DFT results

Compound, Symmetry, Case, experimental value, Method, Volume [Å³/atom]
SnPb3Te4, Pm-3m, -, -, WC, 33.3
Al2 As3 B1, "P3m1, No. 156", -, -, DFT (PBEsol), 19.8
Cs3LiF4, Pm-3m, -, -, DFT (PBEsol), 24.0
zinc-blende aluminium antimonide, -, -, volume 28.86 Å³/atom (diffraction), DFT (PBE), 30.3
cubic lutetium dihydride, -, -, volume 10.62 Å³/atom (diffraction), DFT (PBE), 10.5
Co2 Sc1 Si2, "I4/mmm, No. 139", -, -, PET-OMAD-S (machine-learned potential), 13.2
C3 V2 Zr1, "I4/mmm, No. 139", -, -, DFT (PBEsol), 10.2
rock-salt strontium monoselenide, "Fm-3m, No. 225", -, volume 30.23 Å³/atom (diffraction), PET-OMat-S (machine-learned potential), 31.3
zincite (zinc monoxide), -, -2% [0001] uniaxial strain, unstrained ZnO (P63mc): volume 11.80 Å³/atom (diffraction), LDA+U, 11.4
Pt1 Ru1 W2, "Pmm2, No. 25", -, -, DFT (PBEsol), 14.8
Al2 As2 La1, "P-3m1, No. 164", -, -, DFT (PBE), 23.2
rutile-type osmium(IV) oxide, -, P = 2.5 GPa, OsO2 (P42/mnm) at ambient pressure: volume 10.75 Å³/atom (diffraction), DFT (PBEsol), 10.6
NiAs-type SnCu, -, P = 6 GPa, SnCu (P63/mmc) at ambient pressure: volume 19.33 Å³/atom (diffraction), SevenNet-l3i5 (machine-learned potential), 18.0
α-lanthanum carbide, -, biaxially strained by -1.2% in the (001) plane, unstrained LaC2 (I4/mmm): volume 16.95 Å³/atom (diffraction), PET-OMat-S (machine-learned potential), 16.7
C2 Hf2 N1 Ta1, "P3m1, No. 156", -, -, DFT (r2SCAN), 11.8
platinous sulfide, "P42/mmc, No. 131", biaxially strained by -1% in the (001) plane, unstrained PtS (P42/mmc): volume 18.36 Å³/atom (diffraction), PET-OMat-S (machine-learned potential), 18.8
cadmium dichloride, "R-3m, No. 166", +1.6% [11-20] uniaxial strain, unstrained CdCl2 (R-3m): volume 24.94 Å³/atom (diffraction), PET-MAD-S 1.6+D3(BJ) (machine-learned potential), 24.8
CuAu-ordered In0.5Ga0.5Sb, "P-4m2, No. 115", -, -, LAK, 34.1
zinc-blende carborundum, -, -1% [001] uniaxial strain, unstrained SiC (F-43m): volume 10.35 Å³/atom (diffraction), GFN1-xTB (tight binding), 11.2
Ta3Ru2W, P4/mmm, -, -, AM05, 15.8
C3 Hf1 Zr2, "I4/mmm, No. 139", -, -, PET-OMAD-S (machine-learned potential), 12.6
CrB-type yttrium monosilicide, -, -, -, DFT (PBE), 21.7
YSeH, P-6m2, +1.6% uniaxial strain along [11-20], -, DFT (PBEsol), 16.1
antiperovskite Sc3BPb, -, -, volume 19.75 Å³/atom (diffraction), DFT (PBEsol), 19.9